Calculated properties

Compound	Space group	Method	Remark	Result	experimental value
NdCuOTe	#129	DFT-HSE06	4f levels left out	theoretical minimum direct energy gap 2.62 eV; theoretical band gap with SOC 2.00 eV	band gap = 2.26 eV (293 K, optical absorption edge)
O3-NaScO2	-	DFT-r2SCAN	-	theoretical minimum direct energy gap 5.25 eV	-
samarium(III) telluride (Sm2Te3)	#62	DFT-HSE06	4f levels left out	theoretical minimum direct energy gap 0.38 eV	band gap = 0.7 eV
Na2MgBr2Cl2	#65	DFT-HSE06	-	theoretical minimum direct energy gap 5.97 eV	-